How well do first-principles methods describe BaCo2P2 (I4/mmm)?

Lattice constant c
- calculated, DFT (PBEsol): 12.36 Å
- lab: 12.391 Å
- lab: 12.419 Å (ThCr2Si2 type, polycrystal, powder XRD Rietveld)
- lab: 12.412 Å (ThCr2Si2-type tetragonal, powder XRD)

Lattice constant a
- calculated, DFT (PBEsol): 3.741 Å
- lab: 3.806 Å (ThCr2Si2-type tetragonal, powder XRD)
- lab: 3.799 Å
- lab: 3.804 Å (ThCr2Si2 type, polycrystal, powder XRD Rietveld)

Debye temperature
- calculated, DFT (r2SCAN): 383 K
- lab: 354 K (calorimetric, T³ term of the low-temperature heat capacity)
- lab: 359 K (ThCr2Si2-type tetragonal, ceramic, calorimetric, relaxation calorimetry)